Simulation summary

When unstrained Sb2Se3 (Pnma) is measured, the volume is 27.09 Å³/atom (diffraction). We ran PBE+D3(BJ) on Sb2Se3 (Pnma) (+2% uniaxial strain along [010]) and found that its volume is 26.5 Å³/atom.